First-principles data

rSCAN gives the (010) monoclinic MgSn5Te6 surface (C2/m) (19.8 Å thin film) (remark: doubtful: it includes the strain energy of another functional's geometry) a γ_surf of 0.3 J/m^2.
B1WC gives neutral Cs_i in monoclinic Cs2Hg3Se4 (C2/m) (calculated in a cell of 36 atoms) a calculated largest energy gap near the Fermi level of 0.939 eV, a M_tot per cell of 1 Bohr magnetons and a highest spin moment of any atom of 0.115 Bohr magnetons. Experiment gives undoped Cs2Hg3Se4 (Ibam) a band gap of 2.1 eV.
vdW-DF2 predicts that the (0001) rhombohedral NbCo2Ni surface (R-3m) (6.2 Å thin film) (remark: doubtful: it includes the strain energy of another functional's geometry) has a γ_surf of 2.1 J/m^2.
HISS predicts that the (100) tetragonal HfCo4As2 surface (P4_2/mnm) (3.5 Å thin film) (remark: doubtful) has a workfunction of 4.7 eV.
DFT (PBEsol) gives monoclinic Al5N3As2 (C2) an E_f of -0.8 eV/atom.
vdW-DF predicts that triclinic YCuW2O8 (P-1) has a V/N of 14 Å³/atom. In the lab, YCuW2O8 (P1) shows a volume of 12.59 Å³/atom (diffraction).
HSE06 hybrid DFT predicts that Ga_Si (site 2 of 10) in trigonal GeSi10C (P3m1) (substituted fraction x = 1/40) (remark: doubtful) has a M_tot per cell of 0.500 Bohr magnetons and a highest spin moment of any atom of 0.023 Bohr magnetons.
r2SCAN meta-GGA predicts that a neutral Ru vacancy in CaRu2P2 (I4/mmm) (25-atom cell) has an electronic DOS in a window of about ±0.4 eV centered on the Fermi energy of 0.340 states/eV per atom.
r2SCAN meta-GGA gives tetragonal ZnCdSn2Sb4 (I-4) a V/N of 33 Å³/atom.
PET-OMAD-S (machine-learned potential) gives the (110) surface of Ti3Nb2Ru5 (P2/m) (8.4 Å film) a γ_surf of 2.6 J/m^2.
r2SCAN meta-GGA predicts that neutral W_Mo (site 1 of 2) in a sheet of ordered W0.6Mo0.4S2 (calculated in a cell of 30 atoms) has an IP of 6.0 eV.
HSE06@PBE gives the (0001) hexagonal ordered Si0.5Ge0.5 surface (P-6m2) (H-passivated thin film, t = 12.9 Å) a calculated E_g^dir of 1.397 eV.
CAM-B3LYP gives As_Se (site 2 of 3) in monoclinic Cs2P2MnSe6 (P2_1/c) (8.33% As-doped) a calculated largest energy gap near the Fermi level of 3.865 eV, a calculated energy gap between occupied and unoccupied states of 3.865 eV, a M_tot per cell of 9 Bohr magnetons and a highest spin moment of any atom of 4.506 Bohr magnetons. As measured, undoped Cs2P2MnSe6 (P21/c) has a band gap of 2.19 eV (powder, 295 K, diffuse reflectance).
DD-r2SCANH predicts that a neutral Cd vacancy in Cd4Al6O12S (I-43m) (46-atom cell) has a calculated largest energy gap near the Fermi level of 2.334 eV, a calculated energy gap between occupied and unoccupied states of 1.696 eV, a M_tot per cell of 2 Bohr magnetons and a highest spin moment of any atom of 0.566 Bohr magnetons.
revTPSS gives neutral V_Si in tetragonal YbPd2Si2 (I4/mmm) (calculated in a cell of 25 atoms) an electronic DOS in a window of about ±0.4 eV centered on the Fermi energy of 0.505 states/eV per atom.
r2SCAN meta-GGA gives the (101) tetragonal La3V2N6 surface (I4/mmm) (11.4 Å thin film) an average distance from each atom to its closest neighbor of 2.050 angstrom, an extent of the slab's atomic coordinates along the surface normal of 10.96 angstrom and a minimum atomic pair distance r_min of 1.739 angstrom.
SOGGA predicts that the (100) surface of Ti2MoGe2 (P4/mbm) (13.2 Å film) has an electronic DOS in a window of about ±0.2 eV centered on the Fermi energy of 0.724 states/eV per atom.
PBEsol+U predicts that the (110) surface of Y2NiF8 (C2/m) (11.0 Å film) has an IP of 6.8 eV.
r2SCAN meta-GGA predicts that the (11-20) trigonal SrAu2AgZn2 surface (P-3m1) (4.5 Å thin film) has an average distance from each atom to its closest neighbor of 2.745 angstrom, an extent of the slab's atomic coordinates along the surface normal of 2.546 angstrom and a minimum atomic pair distance r_min of 2.609 angstrom.
HSE06 hybrid DFT predicts that neutral Sn_Te (3-fold site) in rhombohedral SnSTe (R3m) (24 atoms per supercell, pure elements as reference) (remark: doubtful: it includes the strain energy of another functional's geometry) has a formation enthalpy of 0.4 eV.
r2SCAN meta-GGA predicts that Cr substituting for Mn in MnCuZn6 (P4/mmm) (1 in 4) has a substitutional energy of 0.4 eV.
r2SCAN+D3(BJ) gives orthorhombic TiCl2 (Fmm2) a V/N of 19 Å³/atom.
PET-OMat-S (machine-learned potential) predicts that the (11-20) surface of IrB3 (P63/mmc) (7.3 Å film) has a γ_surf of 2.1 J/m^2.
rVV10 gives tetragonal TiCo2Al5 (I4/mmm) an electronic DOS in a window of about ±0.4 eV centered on the Fermi energy of 0.492 states/eV per atom.